At the vdW-DF-cx level, KCO2H (space group Cmcm) shows a V/N of 13.6 A^3/atom.
According to PET-OMat-S (machine-learned potential), CoNi4Ru3 (space group No. 123) has a V/N of 12.0 A^3/atom.
At the HSE06+D3(BJ) level, urea phase IV (CH4N2O) (at 1 GPa) (remark: doubtful: it relaxed to a cell whose proportions differ from the given one's by over 8%) shows a V/N of 7.9 A^3/atom.
According to r2SCAN+D3(BJ)-ATM, C10H12Cl2AgN4O2 (space group P-1) has a V/N of 10.4 A^3/atom.
At the PBEsol level, CdAs2 (space group I4122) (-1.6% biaxial strain in the (100) plane) shows a V/N of 24.3 A^3/atom.
At the PBE+U level, KAg2MnO3 (space group Pnma) shows a V/N of 15.9 A^3/atom.
According to PBEsol, Fe2Te3 (space group No. 148) has a V/N of 19.9 A^3/atom.
At the r2SCAN level, CCoMnSi2Y2 (space group No. 8) shows a V/N of 15.4 A^3/atom.
At the PET-MAD-S 1.6+D3(BJ) (machine-learned potential) level, CdI3Li (space group No. 12) shows a V/N of 36.4 A^3/atom.
In experiments on C16H22O8 (P-1) at ambient pressure, the volume is 9.77 Å³/atom (293 K, diffraction). At the r2SCAN+D3(BJ) level, C16H22O8 (space group P-1) (at 3 GPa) shows a V/N of 7.8 A^3/atom.
In the lab, Cr2N (P-31m) shows a volume of 9.97 Å³/atom (diffraction). At the HSE06 level, Cr2N (space group No. 60) shows a V/N of 9.2 A^3/atom.
At the SevenNet-l3i5 (machine-learned potential) level, BCaO5Sb (space group No. 152) shows a V/N of 13.1 A^3/atom.